Formula, Symmetry, measured, Functional, Bulk elastic modulus [GPa]
Co2Ni8Rh, C2/m, -, r2SCAN meta-GGA, 224
Mg5Pd2Ga5, C2/m, -, r2SCAN meta-GGA, 71
IrPdB, P2_1/m, -, r2SCAN meta-GGA, 215
Th6Mn23, Fm-3m, -, r2SCAN meta-GGA, 68
Y3AlVS7, P6_3, -, r2SCAN meta-GGA, 66
Zr6AlN, R-3, -, r2SCAN meta-GGA, 112
La3Rh7Au2, R-3m, -, r2SCAN meta-GGA, 152
ScVO4, Cmcm, "ScVO4 (zircon, I41/amd): bulk modulus = 178 GPa (300 K, high-pressure powder XRD)", r2SCAN meta-GGA, 91
Sr3Ca2YTe6, C2/m, -, r2SCAN+rVV10, 43
Ti6NiIn2, P-62m, -, r2SCAN meta-GGA, 111
La4CoSi, P-1, -, r2SCAN meta-GGA, 37
MgZr2Ti, P4/mmm, -, r2SCAN meta-GGA, 76